Calculated properties

At the r²SCAN level, Sc<sub>3</sub>BN<sub>4</sub> in R-3m, No. 166 shows a hole effective mass (harmonic mean over directions) of 0.448 m₀.
According to LDA+U, MgTiS<sub>3</sub> in P4mm, No. 99 (remark: doubtful) has a hole effective mass (harmonic mean over directions) of 0.832 m₀.
At the non-SCC DFTB+LJ (tight binding) level, rhombohedral MoS<sub>2</sub> (uniaxial [11-20] strain of +2.4%) shows a hole effective mass (harmonic mean over directions) of 0.609 m₀. When unstrained MoS2 (2H, P63/mmc) is measured, the hole mass is 0.8 m_e (in the basal plane, 20 K, ARPES).
According to WC, NaBr2F in P4/mmm has a hole effective mass (harmonic mean over directions) of 1.158 m₀.
According to GGA-PBEsol, Li<sub>2</sub>TaNbO<sub>6</sub> in R3, No. 146 ((0001) biaxial strain, ε = +2.4%) has a hole effective mass (harmonic mean over directions) of 2.164 m₀, a strain energy of 7.345 meV/atom and a ⟨σ<sub>∥</sub>⟩ (tension positive) of 4.944 GPa.
According to vdW-DF, layered Li<sub>2</sub>MnO<sub>3</sub> in C2/m, No. 12 ((001) biaxial strain, ε = +3%) has a hole effective mass (harmonic mean over directions) of 2.877 m₀ and a maximum atom-resolved spin moment of 2.626 Bohr magnetons. When unstrained Li2MnO3 (C2/m) is measured, the ordered moment is 2.345 μB (for Mn, 6 K, neutron powder diffraction).
According to PW91, AlVO<sub>4</sub> in I-4m2, No. 119 ((100) biaxial strain, ε = +1%) has a hole effective mass (harmonic mean over directions) of 1.991 m₀, a strain energy of 2.070 meV/atom and a ⟨σ<sub>∥</sub>⟩ (tension positive) of 3.126 GPa.
At the GGA-PBE level, MgZn4S5 in Cm (on the lattice of CdZn4S5) shows a hole effective mass (harmonic mean over directions) of 0.465 m₀.
According to PBE+D3(BJ), Ga<sub>2</sub>Al<sub>3</sub>As<sub>4</sub>P in R3m, No. 160 has a hole effective mass (harmonic mean over directions) of 0.195 m₀.
At the mBJ level, Hf<sub>2</sub>ZrTiS<sub>8</sub> in P-42m, No. 111 (at p = 7.5 GPa) (remark: doubtful) shows a hole effective mass (harmonic mean over directions) of 0.654 m₀.
According to GGA-PBEsol, LaCuS<sub>2</sub> in P2<sub>1</sub>/c, No. 14 (at p = 4 GPa) has a hole effective mass (harmonic mean over directions) of 0.426 m₀.
According to DFT-LDA, YAlO<sub>3</sub> in Imma, No. 74 has a hole effective mass (harmonic mean over directions) of 0.989 m₀.